GGA-PBE gives SiBPO6 (P1) a V/N of 11 Å³ per atom.

r2SCAN meta-GGA predicts that ZnPt(CN)3 (P2_1/m) has a V/N of 17 Å³ per atom.

r2SCANh gives KUVO6 (Cmme) a V/N of 20 Å³ per atom. Experimentally, KUVO6 (P21/c) has a volume of 15.65 Å³/atom (diffraction).

HSE06 hybrid DFT predicts that Lu2Hf2O7 (lutetium hafnate) (Cmmm) has a V/N of 13 Å³ per atom.